Calculated properties

At the r2SCAN meta-GGA level, LaMn2N2 in P-3m1, No. 164 shows an enthalpy of formation of -0.80 eV/atom.
According to r2SCAN+rVV10, Cu5O4F in P1, No. 1 has an enthalpy of formation of -0.89 eV/atom.
According to r2SCAN meta-GGA, Rb6Ba2CaI12 in R-3 has an enthalpy of formation of -1.83 eV/atom.
According to r2SCAN meta-GGA, KBiTc2O6 in R3, No. 146 has an enthalpy of formation of -1.61 eV/atom.
At the r2SCAN meta-GGA level, Ni2NbSi in I4/mmm, No. 139 shows an enthalpy of formation of -0.40 eV/atom.
At the r2SCAN meta-GGA level, Cs3KLiInSn3 in Cc shows an enthalpy of formation of -0.37 eV/atom.
According to r2SCAN+U, Mg2ZrO4 in P4122, No. 91 has an enthalpy of formation of -3.24 eV/atom.
At the r2SCAN+rVV10 level, BiInNbTe5 in P1, No. 1 shows an enthalpy of formation of -0.39 eV/atom.
According to r2SCAN meta-GGA, InTaO2 in Pm, No. 6 has an enthalpy of formation of -2.11 eV/atom.
At the r2SCAN meta-GGA level, MnCo in Pm-3m, No. 221 shows an enthalpy of formation of -0.12 eV/atom.
At the r2SCAN meta-GGA level, CuAu-ordered CuInS2 in P-4m2, No. 115 shows an enthalpy of formation of -0.64 eV/atom. In the lab, CuInS2 (I-42d) shows a formation enthalpy of -221.7 kJ/mol.
At the r2SCAN meta-GGA level, RbYO2 in R-3m, No. 166 shows an enthalpy of formation of -2.96 eV/atom.
At the r2SCAN+rVV10 level, Ti2O3(SO4) in P2/c, No. 13 shows an enthalpy of formation of -2.59 eV/atom.
According to r2SCAN meta-GGA, Sc2RhIr11Sn2B2 in Cm, No. 8 has an enthalpy of formation of -0.51 eV/atom.
According to r2SCAN+U+rVV10, BiCoGeO5 in P21/c (no spin) has an enthalpy of formation of -1.45 eV/atom.
At the r2SCAN meta-GGA level, Ba3SrLa4V8O24 in P4/mmm shows an enthalpy of formation of -3.17 eV/atom.